Within EAM (force field), D022 TiAl₃ (-1.5% biaxial strain in the (001) plane) (remark: doubtful: it relaxed to a cell whose proportions differ from the given one's by over 8%) is found to have a volume of 16.5 Å³/atom. Within rVV10, TaWO4 in P-6m2 (-1.5% biaxial strain in the (0001) plane) is found to have a strain normal to the (0001) plane of 0.786 %. VSnS4 in Imma was studied in MACE-MPA-0 (machine-learned potential), where its volume equals 21.6 Å³/atom. LaIrSi3 in I4mm (-0.75% biaxial strain in the (110) plane) was studied in GGA-PBEsol, where its lowest optical phonon at the zone centre (negative if imaginary) equals 115.0 cm⁻¹. body-centered cubic Au was studied in GGA-PBEsol, where its volume equals 17.4 Å³/atom. Measurements on Au (Fm-3m) find a volume of 16.88 Å³/atom (293 K, diffraction). Within GGA-PBE, GaAl₂PAs₂ in P3m1, No. 156 (at 6 GPa) is found to have a theoretical band gap of 1.19 eV. Within LDA, SiC in R3̄m, No. 166 is found to have a theoretical band gap of 0.35 eV. In experiments on SiC (4H), the band gap is 3.2 eV (approximate value). Within TPSS, SrCaNi₅Zn₅ in Cmm2, No. 35 (+1.5% uniaxial strain along [100]) is found to have a theoretical band gap of 0.00 eV. Within PBE0, Tl₄PbTe₃ in I4/mcm, No. 140 is found to have a theoretical band gap of 1.07 eV. Experiment gives it a band gap of 0.19 eV (tetragonal, single crystal, ellipsometry / UV-vis diffuse reflectance). C₅Si in P3m1, No. 156 (+0.75% biaxial strain in the (0001) plane) was studied in non-SCC DFTB+LJ (tight binding), where its volume equals 7.9 Å³/atom. Within rev-vdW-DF2, Nb3Co3SnGeSi2 in Pm (+1% uniaxial strain along [100]) (remark: doubtful: the cells may differ in a second way, such as a distortion that only some of them made, so their differences needn't come from the stated change) is found to have a density of states within about 0.2 eV of the Fermi level of 0.899 states/eV per atom. In₃AuP₄ in Pmmm, No. 47 was studied in PET-MAD-S 1.6 (machine-learned potential), where its volume equals 20.8 Å³/atom. GeSiN2O in Cc was studied in GGA-PBEsol, where its volume equals 12.9 Å³/atom. Within HSE06, a freestanding sheet of Zr₃SSe₃Te₂ (remark: doubtful: this k-mesh is coarse for a metal) is found to have an electron affinity of 4.74 eV. Ba₆GaN₅ in P6₃/mcm, No. 193 was studied in r²SCAN+D3(BJ), where its volume equals 24.5 Å³/atom. rhombohedral MoS₂ (+1.2% uniaxial strain along [11-20]) was studied in HSE06@PBE, where its theoretical band gap equals 1.22 eV. InGaTe₂ in P3m1, No. 156 was studied in HSE06@PBE, where its theoretical band gap equals 0.83 eV. CoCdSb₂S₂ in Pm, No. 6 (-3% biaxial strain in the (001) plane) was studied in PET-OMat-S (machine-learned potential), where its volume equals 20.4 Å³/atom. Within GGA-PBE, TaWSe2Te2 in P-6m2 is found to have a density of states within about 0.2 eV of the Fermi level of 0.521 states/eV per atom. TiNb₂N₃ in I4/mmm, No. 139 (+2% uniaxial strain along [110]) was studied in r²SCAN, where its density of states within about 0.2 eV of the Fermi level equals 0.468 states/eV per atom. K₂TaNbO₆ in Pm, No. 6 was studied in GGA-PBEsol, where its volume equals 12.7 Å³/atom. Within GGA-PBEsol, NbP in I4₁md, No. 109 (remark: without LO-TO splitting) is found to have a highest zone-center phonon of 391 cm-1. When it is measured, the highest zone-centre phonon is 391 cm⁻¹ (single crystal, Raman at room temperature). Within GGA-PBEsol, zinc-blende InSb (remark: doubtful) is found to have a shear modulus (Hill average) of 20.10 GPa, a Young's modulus (Hill average) of 52.33 GPa, an elastic constant C11 of 61.86 GPa, an elastic constant C12 of 35.08 GPa, an elastic constant C44 of 26.38 GPa and a Poisson's ratio (Hill average) of 0.302. Measurements on it find a shear modulus of 22.1 GPa (isotropic average of measured elastic constants), a Young's modulus of 61.9 GPa (zincblende, isotropic polycrystal average), a C11 of 67.2 GPa (single crystal, 298 K, adiabatic), a C12 of 36.5 GPa (300 K), a C44 of 30.2 GPa (ZnS type, single crystal, adiabatic) and a Poisson's ratio of 0.27 (sphalerite). Within PET-OMat-S (machine-learned potential), Al₂PSb in P4/mmm, No. 123 is found to have a volume of 20.3 Å³/atom. SiGe in F4̄3m, No. 216 (on the lattice of SiSn) was studied in optB88-vdW, where its bulk modulus equals 15 GPa. Within PET-OMAD-S (machine-learned potential), Ruddlesden-Popper Sr2HfO4 in I4/mmm (remark: without LO-TO splitting) is found to have a highest zone-center phonon of 606 cm-1. Within PET-OMat-S (machine-learned potential), PdAu₃Cu in P3m1, No. 156 is found to have an elastic constant C11 of 117.0 GPa, an elastic constant C12 of 141.9 GPa, an elastic constant C13 of 76.26 GPa, an elastic constant C33 of 195.4 GPa and an elastic constant C44 of -21.80 GPa. Within GGA-PBEsol, LaAlO₃ in Imma, No. 74 (-1% biaxial strain in the (001) plane) is found to have an electron effective mass of 0.62 m_e. Within GGA-PBEsol, BaPbTi₂O₆ in P4/mmm, No. 123 is found to have a density of 7.207 g/cm³, a mean distance to the nearest neighbour of 2.132 Å, a lattice constant a of 3.956 Å, a lattice constant c of 7.896 Å and a mean distance from the Ti site to its 6 nearest neighbours of 1.977 Å. Within r²SCAN+D3(BJ), InBr3 in P-3m1 (at 12 GPa) is found to have a theoretical band gap of 0.00 eV. Within GGA-PBE, ScCrC₂ in P6₃/mmc, No. 194 is found to have a density of states within about 0.2 eV of the Fermi level of 0.457 states/eV per atom. Cu2InGaO4 in P2/m was studied in MACE-MPA-0 (machine-learned potential), where its volume equals 12.9 Å³/atom.